First-principles data

hybrid DFT (HSE06) predicts that Ir substituting for Hf in rock-salt HfC in Fm-3m (1 in 16) has a substitution energy E_sub of 4.64 eV.
DFT (r2SCAN) predicts that hexagonal Fe3Sn in #194 has a net magnetic moment μ of 1.89 μ_B/atom. Experiment gives it a saturation moment per atom of 1.7 μB (single crystal, 2 K, SQUID magnetometry).
DFT (r2SCAN) gives a P-for-N substitution in hexagonal TiMoCN in #186 (1 of 8 replaced) an average DOS within approximately ±0.4 eV of the Fermi level of 0.394 states/eV per atom, a near-E_F spin polarization of 20.48 %, a net spin magnetic moment per cell of 8.188 Bohr magnetons and a max. atomic spin moment m_s of 0.530 Bohr magnetons.
r2SCAN+SOC predicts that the (110) cubic RhPtGe surface in #216 (d_slab = 10.1 Å) has an electron work function of 4.89 eV.